Simulation summary

[MACE-MPA-0+D3(BJ) (machine-learned potential)] Li₂ScBS₄ (I4̄), lattice fixed to that of Li₂AlBS₄ (remark: without LO-TO splitting): top optical phonon = 645 cm⁻¹
[r²SCAN] beryllium magnesium cadmium telluride BeMgCd₂Te₄ (P4̄2m) (remark: without LO-TO splitting): top optical phonon = 389 cm⁻¹
[GGA-PBEsol] La₂O₂ClBr (P4mm) (remark: without LO-TO splitting): top optical phonon = 455 cm⁻¹
[r²SCAN] scandium calcium bismuth oxide ScCa₂BiO₆ (R3), applied [0001]–[112̄0] shear of +2.25% (remark: without LO-TO splitting): top optical phonon = 675 cm⁻¹
[r²SCAN] cesium sodium osmium oxide CsNaOsO₄ (I4̄) (remark: without LO-TO splitting): top optical phonon = 899 cm⁻¹
[PET-OMat-S (machine-learned potential)] zirconium titanium germanide ZrTiGe (I4/mmm) (remark: without LO-TO splitting): top optical phonon = 300 cm⁻¹
[r²SCAN] KRbNaInF₆ (F4̄3m) (remark: without LO-TO splitting): top optical phonon = 525 cm⁻¹
[MACE-MPA-0 (machine-learned potential)] Ti₃C₂N (P3̄m1), lattice fixed to that of Zr₃C₂N (remark: without LO-TO splitting): top optical phonon = 498 cm⁻¹
[HSE] ZnS (P3m1), -1% biaxial strain in the (10-10) plane (remark: without LO-TO splitting): top optical phonon = 349 cm⁻¹ [measured: unstrained ZnS (F-43m): highest zone-centre phonon 277 cm⁻¹ (Raman scattering at room temperature)]
[r²SCAN] intermetallic NbOsBi (F4̄3m), lattice fixed to that of NbOsSb (remark: without LO-TO splitting): top optical phonon = 202 cm⁻¹
[PET-OMat-S (machine-learned potential)] AgZn2AlTe4 (I-42m) (remark: without LO-TO splitting): top optical phonon = 300 cm⁻¹
[HSE] CrB-type YSi, uniaxial strain ε = -4.5% along [010] (remark: without LO-TO splitting): top optical phonon = 377 cm⁻¹